* triclinic ordered LiTe<sub>0.25</sub>S<sub>0.75</sub> in P1: GW (G0W0@HSE06) calculated band gap 3.19 eV
* orthorhombic Mg<sub>2</sub>CaSe<sub>3</sub> in Immm, on the lattice of CaMg2S3: GW (G0W0@r2SCAN) calculated band gap 3.83 eV
* delafossite CoPdO<sub>2</sub>, +1.5% uniaxial strain along [1-100], other dimensions held: DFT-HSE06 calculated band gap 0.00 eV [experiment: unstrained CoPdO2 (delafossite, R-3m): band gap 0 eV (metallic, no gap)]
* B2 AlNi in Pm-3m: HISS calculated band gap 0.00 eV [experiment: band gap 0 eV (CsCl structure, metallic, no gap)]